DFT results

Y3FeNi2 (#123); GGA-PBEsol; N(E) within ~0.2 eV of EF 0.673 states/eV per atom; Hill shear modulus 41.44 GPa; Hill Young's modulus EH 108.7 GPa; elastic stiffness coefficient c11 173.0 GPa; elastic stiffness coefficient c12 50.01 GPa; elastic stiffness coefficient c13 63.65 GPa
Rh5Cd (#123); HSE; N(E) within ~0.2 eV of EF 0.851 states/eV per atom; Hill shear modulus 111.6 GPa; Hill Young's modulus EH 287.7 GPa; elastic stiffness coefficient c11 404.4 GPa; elastic stiffness coefficient c12 120.4 GPa; elastic stiffness coefficient c13 164.8 GPa
PdNiBi (#189); optPBE-vdW (remark: doubtful); N(E) within ~0.2 eV of EF 0.545 states/eV per atom
W2MoPd (#123); GGA-PBEsol; N(E) within ~0.2 eV of EF 0.893 states/eV per atom; Fermi velocity averaged over the Fermi surface 3.835 10⁵ m/s; directionally averaged bare plasma frequency 5.556 eV; free-carrier plasma energy in the ab plane 5.340 eV; Drude plasma energy ħω_p along the c axis 5.965 eV; ρ0λ averaged over transport directions 8.158 10⁻¹⁶ Ω m²
ZrOsSn (#189); HISS; N(E) within ~0.2 eV of EF 0.249 states/eV per atom
CaMn2Sb2 (#11), at the lattice parameters of CaMn2Bi2; MS0; N(E) within ~0.2 eV of EF 0.487 states/eV per atom; DOS spin polarization near EF -10.22 %; maximum local spin moment 3.856 μB; vs expt.: unstrained CaMn2Sb2 (trigonal CaAl2Si2-type, P-3m1): ordered moment 2.8 μB (for Mn, neutron diffraction)
TaTiW (#74); HISS; N(E) within ~0.2 eV of EF 0.668 states/eV per atom
Co3AgC (#221); GGA-PBEsol; N(E) within ~0.2 eV of EF 1.451 states/eV per atom; DOS spin polarization near EF -68.18 %; Hill shear modulus 97.83 GPa; Hill Young's modulus EH 257.7 GPa; elastic stiffness coefficient c11 405.1 GPa; elastic stiffness coefficient c12 149.8 GPa
Cu7Si (Fm-3m), -1% uniaxial strain along [110]; HSE; N(E) within ~0.2 eV of EF 0.225 states/eV per atom; E_strain 0.639 meV/atom; tension-positive uniaxial stress -1.666 GPa
ScGe2 (#63), (001) in-plane biaxial strain of -1%; HSE; N(E) within ~0.2 eV of EF 0.311 states/eV per atom; E_strain 1.984 meV/atom; average in-plane stress (σxx + σyy)/2 (tensile > 0) -1.790 GPa
RuPtAgAl3 (Amm2); HISS+SOC; N(E) within ~0.2 eV of EF 0.348 states/eV per atom
Mg3PtGa3Ge2 (#189); HISS; N(E) within ~0.2 eV of EF 0.152 states/eV per atom